According to DFT (PBEsol), Sc2SeS (R3m) has a N(E) within ~0.2 eV of E_F of 0.213 states/eV per atom, an average band velocity magnitude at E_F of 2.768 10⁵ m/s, a polycrystalline shear modulus in the Voigt-Reuss-Hill approximation of 63.13 GPa, a Hill Young's modulus E_H of 156.7 GPa, a C11 of 170.1 GPa and a C12 of 53.70 GPa. According to DFT (PBEsol), a neutral Ba vacancy defect in AlB2-type Ga2Ba (24 atoms/cell) has a N(E) within ~0.4 eV of E_F of 0.652 states/eV per atom. At the DFT (r2SCAN) level, Au3FrSe2 (C2/m) shows an a-axis length of 11.23 Å, a lattice constant b of 6.489 Å, a unit cell dimension c of 5.311 Å, a crystal density of 8.338 g/cm3, an average nearest-neighbor distance of 2.687 Å and an average bond length from Fr to its 18 closest atoms of 4.094 Å. According to DFT (r2SCAN), Ir3Pt (P4/mmm) has a N(E) within ~0.4 eV of E_F of 1.014 states/eV per atom. At the DFT (r2SCAN) level, a substitutional Si impurity at the Sb site (site 5 of 5) in Al6In2As3Sb5 (R3m) (1 out of 15) shows an a-axis length of 4.282 Å, a unit cell dimension c of 84.58 Å, a mean dopant–neighbour distance over the 4 closest atoms of 2.451 Å and a per-atom volume change ΔV/V_0 of -1.090 %. According to hybrid DFT (HSE06), the (100) surface of Al2GaInP4 (I-42m) (5.6 Å thin film) has an average nearest-neighbor distance of 2.376 Å, a film thickness measured between the outermost atomic centers of 5.182 Å and a minimum distance between any two atoms of 2.243 Å. According to DD-r2SCANH, Li2CO3 (P63/mmc) has a computed E_gap of 8.4 eV. When Li2CO3 (C2/c) is measured, the optical gap is 7.5 eV (roughly, between 7.1 and 7.6 eV by the onset's assumed shape, at 295 K, by reflection electron energy loss spectroscopy). At the WC level, Nb substituting for Sn in α-Sn (Fd-3m) (12.5% Nb) shows a N(E) within ~0.4 eV of E_F of 0.588 states/eV per atom. According to DD-r2SCANH, SnSiO4 (Cmmm) has a computed largest eigenvalue gap in the neighborhood of the Fermi level of 5.619 eV and a computed energy separation between the highest filled and lowest empty states of 5.619 eV. At the DFT (PBEsol) level, BeCa2N2 (I4/mmm) shows a formation energy of -1.1 eV atom⁻¹. At the hybrid DFT (HSE06) level, the (110) surface of Mo5Ta4 (I4/mmm) (6.8 Å thin film) (remark: doubtful: it includes the strain energy of another functional's geometry) shows a specific surface energy of 3.1 J/m². At the r2SCAN+rVV10 level, the (11-20) surface of Sn6AuNi3 (R-3m) (8.5 Å thin film) shows a specific surface energy of 1.0 J/m². According to r2SCAN+rVV10, a substitutional Sb impurity at the Se site (site 2 of 3) in Pt2HfS3Se3 (P3m1) (1 out of 12) has a substitution energy E_sub of 2.6 eV. According to DFT (r2SCAN), U2W (I4/mmm) has a formation energy of 0.2 eV atom⁻¹. At the DFT (PBEsol) level, W3SeO12 (C2) shows a cell volume per atom of 11 Å³ per atom. At the HISS level, the (11-20) surface of Zr2S (P-3m1) (7.0 Å thin film) shows a computed E_gap of 0.0 eV.